Formula	Space group	Case	Method	Remark	Atomic volume [Å^3/atom]	experiment
Ni2Mn3Cr	Amm2, #38	-	PET-OMAD-S (machine-learned potential)	-	10.4	-
ordered CsCuCdSe1.5S0.5	Cm, #8	ε_[100] = +2.25%, uniaxial	SevenNet-l3i5 (machine-learned potential)	-	31.0	-
Bi2PbSn2	I4/mmm, #139	-	r²SCAN	-	31.8	-
Pd2PtFeMn2	P4mm, #99	ε_[110] = +1.5%, uniaxial	MACE-MPA-0 (machine-learned potential)	not the ground state	14.9	-
Ca3Sb2P	P-62m	-	r²SCAN	-	29.7	-
TaTi2	Fd-3m	-	r²SCAN	-	17.4	-
triuranium silicide	I4/mcm, #140	-	PBEsol+SOC	-	18.5	volume = 19.77 Å³/atom (diffraction)
Y3PtAg2	P4/mmm	-	r²SCAN	-	22.9	-
alpha-NiMoO4	C2/m	+1.6% biaxial strain in the (001) plane	r²SCAN+rVV10	-	12.2	-
MgZnSn2Sb4	I-4	-	LDA	-	31.7	-
GaPd6Ca2	C2/m, #12	ε_[100] = -1%, uniaxial	PBEsol	-	17.6	-
MgCdZn2Se4	I-42m	-	HSE06	-	25.3	-
Nb4Si4BiSb3	I4mm, #107	-	r²SCAN	-	18.6	-
C2H4N2S2	P21/c, #14	-	vdW-DF2	-	13.3	-
Rb3ClBr2	P-3m1, #164	-	MACE-MPA-0+D3(BJ) (machine-learned potential)	-	38.4	-
rock-salt ScBi	Fm-3m	-	vdW-DF2	-	29.6	-
δ′-dititanium nitride	-	ε_[001] = -1.2%, uniaxial	WC	-	12.3	unstrained Ti2N (I41/amd): volume = 12.58 Å³/atom (diffraction)
ZnAuNi2	P4/mmm, #123	at a pressure of 2.5 GPa	HSE06	doubtful: the cell isn't fully relaxed	13.4	-
ordered GeS0.2Te0.8	R-3m, #166	-	PBEsol	-	24.3	-
alpha-SnO	P4/nmm	-	rev-vdW-DF2	-	17.9	volume = 17.46 Å³/atom (diffraction)
AuCu5Co4Hf6	Amm2, #38	ε_[001] = -2.4%, uniaxial	HSE06	-	15.6	-
CuAgSe6	C2/m, #12	-1% isotropic strain within the (100) plane	rev-vdW-DF2	-	24.1	-
Ni4Au	Immm, #71	-	r²SCAN	-	12.0	-
C14H14N4O4	P-1, #2	-	SevenNet-l3i5+D3(BJ) (machine-learned potential)	doubtful: it relaxed to a cell whose proportions differ from the given one's by over 8%	9.3	volume = 9.93 Å³/atom (298 K, diffraction)
Ag4BaSe3	Cmcm, #63	-	MACE-MPA-0 (machine-learned potential)	-	25.0	-
Al3B4N5As2	Imm2, #44	-	r²SCAN	-	9.9	-
Zr3CdO	Cmcm, #63	-	r²SCAN+rVV10	-	18.0	-
akimotoite (magnesium metasilicate)	-	+3% isotropic strain within the (11-20) plane	r²SCAN	-	9.1	unstrained MgSiO3 (R-3): volume = 8.75 Å³/atom (diffraction)
AgNb	P4/mmm, #123	-	MACE-MPA-0 (machine-learned potential)	-	17.7	-
Ir3Ba2O8	C2/m, #12	-	PBEsol	-	14.9	-
Al4CuCo5	P4/mmm, #123	at a pressure of 5 GPa	PBEsol	-	10.9	-
Bi2Si3O9	P63/m, #176	at a pressure of 8 GPa	PET-MAD-S 1.6+D3(BJ) (machine-learned potential)	-	12.3	-